Simulation summary

Crystal  Symmetry  System  Method  Remark  Result  measured
YCo3C  Pm-3m  -  r2SCAN  -  G 74 GPa; E-modulus 192 GPa  -
Sc3Mg2SbO9  P3c1, trigonal  -  r2SCAN  -  D_calc 4.41 g/cm3; E_hull (compound itself excluded from the hull) 32 meV atom⁻¹; cohesive energy (E_coh) 5.99 eV per atom  -
NbTlRb2Se4  I-42m, tetragonal  -  HSE06  -  calculated smallest valence-to-conduction band separation at the same k-point 2.75 eV; calculated Eg (with SOC) 2.46 eV  -
FeMnCsF6  P41, tetragonal  -  HSE06  -  Heyd–Scuseria–Ernzerhof (HSE06) energy gap Eg 1.59 eV  -
Al3O7P  R3m, rhombohedral  -  PBE  -  net magnetization 0.0 Bohr magnetons per atom  -
Si4O9H2  P21, monoclinic  -  r²SCAN+rVV10  -  D_calc 2.28 g/cm3; E_hull (compound itself excluded from the hull) 32 meV atom⁻¹; cohesive energy (E_coh) 5.93 eV per atom  -
In2NaPS2  I-4m2, tetragonal  compare: mixture  PBEsol against the same mixture  -  PBEsol energy relative to the mixture of competing phases 55 meV atom⁻¹  -
Sc4ZrAlSi4  Amm2  -  PBE  -  volume 19 Å3/atom  -
Pt2PrB2C  I4/mmm, tetragonal  -  r²SCAN+rVV10  4f levels left out  calculated band gap 0.0 eV  band gap 0 eV (a metal, no gap)
NiMgNa2F6  Pc, monoclinic  -  r²SCAN+U  -  E_form -3.1 eV per atom  -
Cs3PS3  R3m, rhombohedral  -  r²SCAN+rVV10  -  G 10 GPa; E-modulus 26 GPa  -
Yb2O3  R-3c  -  r2SCAN  -  maximum magnetic moment on an individual atom 0.94 Bohr magnetons; μ_0M_s 0.34 T; E(lowest non-FM order) − E(FM) 2 meV per magnetic atom  Yb2O3 (Ia-3): ordered moment 1.86 μB (for Yb, 1.25 K, site II)